Simulation summary

formula	symmetry	case	method	remark	volume [Å³ per atom]	measured
hexagonal ordered Ge1.5Sn1.5N4	P-6	-2.4% biaxial strain in the (0001) plane	DFT-PBE	-	14.1	-
Mn2AlB2 MAB phase	Cmmm	-	PET-OMat-S (machine-learned potential)	-	9.0	volume 9.35 Å³/atom (diffraction)
NaLi2Sc3N3Cl3	Cm	+2.4% biaxial strain in the (010) plane	r2SCAN+rVV10	-	15.3	-
PbFCl-type SrFCl	-	-	PET-MAD-S 1.6 (machine-learned potential)	-	19.9	volume 19.74 Å³/atom (diffraction)
monoclinic ordered Si0.5Ge0.5	Cm	-	PET-OMat-S (machine-learned potential)	-	22.0	-
orthorhombic ordered Zr0.25Ti0.75O2	Immm	+1% biaxial strain in the (001) plane	PET-OMat-S (machine-learned potential)	-	11.5	-
tetragonal ordered Mg0.5Zn0.5O	P4/mmm	+1.5% uniaxial strain along [110]	rigid-ion Morse (force field)	-	9.4	-
tetragonal FeRu	P4/mmm	-0.5% uniaxial strain along [100]	DFT-PBE	doubtful	12.1	-